DFT results

Zr₃InH (zirconium indium hydride) (Pm-3m, No. 221) by linear response in PBEsol => λ 0.60
Li-Mg-Pb compound Li₃MgPb₄ (Im-3m, No. 229) by linear response in r2SCAN => λ 0.97
CaHf2TaHg2 (P4/mmm) by linear response in PBEsol => λ 0.68
BaCdGe (barium cadmium germanide) (P-6m2, No. 187) by linear response in PBEsol => λ 0.39
Ti₂MoH₂ (titanium molybdenum hydride) (I4/mmm, No. 139) by linear response in PBEsol => λ 0.64
Hf-Ta-Tc compound HfTaTc (I4mm, No. 107) by linear response in PBEsol => λ 0.29
SrPdGe₃ (strontium palladium germanide) (I4mm, No. 107) by linear response in PBEsol => λ 0.45
TaC (P63/mmc) by linear response in PBEsol => λ 0.29 [lab value: TaC (rock salt, Fm-3m): electron–phonon coupling constant = 0.65 (powder, by McMillan's formula, specific heat and Tc with McMillan formula)]
Hg-In compound HgIn (R-3m, No. 166) by linear response in r2SCAN => λ 1.39
rhodium ditelluride (RhTe₂) (Pnnm, No. 58) by linear response in PBEsol => λ 0.68
La₂TeI₂ (R-3m, No. 166) by linear response in PBEsol => λ 0.40
BaNF (C2/m, No. 12) by linear response in PBEsol => λ 0.20
Sr-Ag-Cd compound Sr₂AgCd (Fm-3m, No. 225) by linear response in PBEsol => λ 0.42
CuAl2-type Ta2Ni (I4/mcm) by linear response in PBEsol => λ 0.60
PaTaC₂ (protactinium tantalum carbide) (R-3m, No. 166) by linear response in PBEsol => λ 0.25
NiAs-type CuSn (P6₃/mmc, No. 194) by linear response in PBEsol => λ 0.32
SrTaN2 (R-3m) by linear response in PBEsol => λ 0.79
SrBeSi (strontium beryllium silicide) (P-6m2, No. 187) by linear response in PBEsol => λ 0.37
Ba-Pd compound Ba₃Pd₂ (R3m, No. 160) by linear response in PBEsol => λ 0.14
Nb3Bi (Pm-3n) by linear response in PBEsol => λ 0.40
V-Os-Pd compound V₆OsPd (Pm-3, No. 200) by linear response in PBEsol => λ 0.30
Sr2Cd (I4/mmm) by linear response in PBEsol => λ 0.21
NaGaSi (P4/nmm) by linear response in PBEsol => λ 0.48
RbIr2Sb2 (I4/mmm) by linear response in PBEsol => λ 0.40
CaPtSi3 (I4mm) by linear response in r2SCAN => λ 0.51
A15 Mo₃Ge by linear response in PBEsol => λ 0.45 [lab value: electron–phonon coupling constant = 0.46 (A15, by McMillan's formula, disordered sample, residual resistivity about 45 uohm cm, mu*=0.1)]
V6TcSi (Pm-3) by linear response in PBEsol => λ 0.46
Mo-Re compound Mo₅Re₃ (P-4m2, No. 115) by linear response in PBEsol => λ 1.19
Lu-Zr-Tc-Zn compound LuZrTcZn (P4mm, No. 99) by linear response in PBEsol => λ 0.44
Li₅Si₂ (lithium silicide) (R-3m, No. 166) by linear response in r2SCAN => λ 0.26
Ra3SrBi2 (Immm) by linear response in PBEsol => λ 0.49
ThSi2-type barium digermanide (I4₁/amd, No. 141) by linear response in PBEsol => λ 0.83